First-principles data

* PbCdPt2Ce2 in Cm, #8: GGA-PBE magnetic moment 0.22 μB per atom
* GeAl2SnO6 in R3: BLYP calculated smallest valence-to-conduction band gap at the same k-point 2.022 eV
* normal spinel Ga2MnO4, uniaxially strained by +3% along [110]: LAK calculated smallest valence-to-conduction band gap at the same k-point 1.858 eV
* rock-salt CdTe: MACE-MPA-0 (machine-learned potential) cell volume per atom 29.0 A^3/atom [experiment: CdTe (F-43m): volume = 34.01 Å³/atom (diffraction)]